Calculated properties

| crystal | symmetry | system | experiment | functional | remark | result |
|---|---|---|---|---|---|---|
| monoclinic Mg2Al3GaTe8 | C2 | - | - | B3PW91 | doubtful: it includes the strain energy of another functional's geometry | energy relative to the composition-weighted average of MgGa2Te4 and MgAl2Te4 in their I-4 forms 0.779 meV per atom |
| tetragonal V3Ag2 | I4/mmm | - | - | BLYP | - | density of states N(E) averaged over approximately EF ± 0.2 eV 0.794 states/eV per atom |
| FeSi-type RuGe | - | Ru-site Be, doped with 25% beryllium | undoped RuGe (B20 cubic, P213): band gap = 0.15 eV (ceramic, electrical resistivity) | HSE06 hybrid DFT | - | calculated width of the largest electronic gap close to EF 0.381 eV; calculated HOMO-LUMO gap 0.381 eV |
| Cu2ZnSiS3Te | Cm | (010) surface, 7.5 Å film | - | DFT (PBEsol) | - | calculated band-gap energy 1.68 eV |
| monoclinic Sn3GeC4 | Cm | - | - | HSE06 hybrid DFT | doubtful: it includes the strain energy of another functional's geometry | E_form 0.78 eV atom⁻¹ |
| (10-10)-oriented hexagonal Ca3AuIn3Ge2 surface | P-62m | 12.7 Å thin film | - | vdW-DF2 | - | electron work function 3.53 eV |
| epsilon-Fe5Al8 | - | Fe-site Co (12-fold site), 1 out of 10 | - | r2SCAN meta-GGA | - | energy of substitution -0.19 eV |
| RuCoAl | F-43m | - | - | r2SCAN meta-GGA | - | density of states N(E) averaged over approximately EF ± 0.4 eV 0.613 states/eV per atom; spin polarisation near the Fermi level -38.13 %; maximum spin magnetic moment on a single atom 2.057 μ_B |
| (11-20)-oriented rhombohedral PtNiO2 surface | R-3m | 8.5 Å thin film | - | DFT (PBEsol) | not the ground state | surface energy 1.36 J/m² |
| (110)-oriented cubic TiCoNiZn surface | F-43m | 8.1 Å thin film | - | r2SCAN meta-GGA | - | surface energy 2.08 J/m² |
| KLiCd3O4 | Cm | Hg substituting for Cd (site 2 of 3), 6.67% Hg | - | HSE06 hybrid DFT | - | calculated width of the largest electronic gap close to EF 1.976 eV; calculated HOMO-LUMO gap 1.976 eV |
| trigonal HfW2O8 | P-3m1 | - | - | rVV10 | doubtful: it relaxed to a cell whose proportions differ from the given one's by over 8% | calculated minimum direct band gap 3.721 eV |
| (110)-oriented monoclinic CuSbS2 surface | C2/c | 14.7 Å thin film | CuSbS2 (phase not stated): ionisation energy = 4.98 eV (surface cleaned in vacuo, thermally treated, XPS) | sX-LDA | doubtful: this k-mesh is coarse for a metal | VBM depth below vacuum 5.48 eV |
| orthorhombic Rb2Au2SeTe | Amm2 | - | - | HSEsol | doubtful: the cells may differ in a second way, such as a distortion that only some of them made, so their differences needn't come from the stated change | calculated band-gap energy 2.49 eV |
| rhombohedral Hf2Al2Si2C5 | R3m | neutral antisite Si on the Al sublattice (3-fold site), supercell of 44 atoms | - | DFT-LDA | - | density of states N(E) averaged over approximately EF ± 0.4 eV 0.186 states/eV per atom |
| monoclinic HfZr4C5 | C2/m | neutral C monovacancy (site 3 of 3), supercell of 30 atoms | - | DFT (PBEsol) | - | density of states N(E) averaged over approximately EF ± 0.4 eV 0.171 states/eV per atom |
| ErAu2Sn | I4/mmm | - | - | DFT (PBEsol) | - | cell volume per atom 20.7 Å³ per atom |
| rhombohedral SrPtF6 | R-3m | - | - | HSE06 hybrid DFT | - | a 7.298 Å; c-axis length 7.085 Å; crystal density 6.046 g cm⁻³; avg. NN distance rNN 2.034 Å; average distance from Sr to its 12 nearest neighbors 2.737 Å |
| tetragonal BaPdGa6 | P4/mmm | Pd-site In, 1 out of 4 | - | rev-vdW-DF2 | doubtful: it includes the strain energy of another functional's geometry | energy of substitution 1.47 eV |
| orthorhombic Mn2HfWO8 | Cmmm | O-site S (next to 2 Mn and 1 W), 1 out of 16 | - | DFT (PBEsol) | not the ground state | a 6.708 Å; lattice parameter b 6.959 Å; c-axis length 6.029 Å; mean distance between the dopant and its 3 nearest neighbours 2.256 Å; per-atom volume change ΔV/V0 4.139 % |
| tetragonal LuCo2Ge2 | I4/mmm | - | - | DFT (PBEsol) | - | cell volume per atom 14.8 Å³ per atom |
| hexagonal SrPd2Ga | P63/mmc | - | - | SevenNet-l3i5 (machine-learned potential) | - | lowest Γ-point phonon frequency excluding acoustic modes (imaginary reported as negative) 36.68 cm⁻¹ |
| trigonal NiCu5Al4 | P3m1 | Al-site Si (site 1 of 4), doped with 6.25% silicon | - | DFT (PBEsol) | doubtful: differences from other cells or methods may come from unequal k-meshes, smearings or other settings | density of states N(E) averaged over approximately EF ± 0.4 eV 0.473 states/eV per atom |
| VWRu | - | (100)-oriented film, thickness ≈ 8 Å, Ni substituted for the outermost Ru | - | r2SCAN meta-GGA | - | electron work function 3.73 eV |